RbAlPBr (Cc), (100) in-plane biaxial strain of +1% by PBE+D3(BJ) -> average electron effective mass 0.29 mₑ
Nb2MnCoSb2 (R3m), +3% uniaxial deformation along [11-20], cell otherwise fixed by PBE -> total energy per atom referenced to zero strain 11.87 meV atom⁻¹, σ_uniaxial (tensile > 0) 7.057 GPa
cristobalite-like GeSe2 (I-42d) by PBEsol -> average volume per atom 26.8 Å³/atom
In2Ga3AlN6 (Cm) by PET-OMat-S (machine-learned potential) -> lowest Γ-point phonon frequency excluding acoustic modes (imaginary reported as negative) 85.77 cm⁻¹
Rh2O3(III)-type In2O3, (001) in-plane biaxial strain of -3% by PBE -> distance from O to its farthest first-shell neighbor 2.397 angstrom, strain along the (001) plane normal 3.585 %
FeSb2 (I4/mcm), +0.5% uniaxial strain along [001] by PBEsol -> avg. transverse strain ε_T -0.094 %
CsFe2O3 (C2/m) by PBE+U -> largest on-site spin moment 4.270 μB
PdAu (R-3m), +2.4% biaxial strain in the (0001) plane by PBE (remark: doubtful) -> total energy per atom referenced to zero strain 12.07 meV atom⁻¹
VNbO4 (Cmmm), (100) in-plane biaxial strain of +1% by PBE -> DOS near E_F (about ±0.2 eV) 0.584 states/eV per atom, degree of spin polarisation around E_F 87.45 %, largest on-site spin moment 1.645 μB, total energy per atom referenced to zero strain 2.878 meV atom⁻¹, mean in-plane stress (negative in compression) 4.303 GPa
crednerite (CuMnO2), +1.5% uniaxial deformation along [010], cell otherwise fixed by PBE (remark: doubtful: the smearing may have much effect on the result) -> magnetic moment 1.00 μB per atom
In5P2AsBi2 (Cm) by r2SCAN -> ⟨d_NN⟩ (Bi site, 4-fold coordination) 2.873 angstrom
GaAlAsP (Cm), -1.5% uniaxial strain along [100] by PBEsol -> directional harmonic mean hole mass ⟨1/m_h*⟩⁻¹ 0.222 mₑ, total energy per atom referenced to zero strain 1.803 meV atom⁻¹, σ_uniaxial (tensile > 0) -1.786 GPa
GaAl2N3 (P6_3mc) by LDA -> average volume per atom 10.6 Å³/atom
hcp Rh (P6_3/mmc) by PBE -> average volume per atom 14.2 Å³/atom; vs measured: Rh (Fm-3m): volume = 13.75 Å³/atom (diffraction)
CdZnS2 (P3m1), +1% biaxial strain in the (10-10) plane by PBEsol -> average electron effective mass 0.14 mₑ
SbVSe4, sheet, +0.8% in-plane uniaxial strain perpendicular to the shortest lattice vector by LDA -> magnetic moment 0.00 μB per atom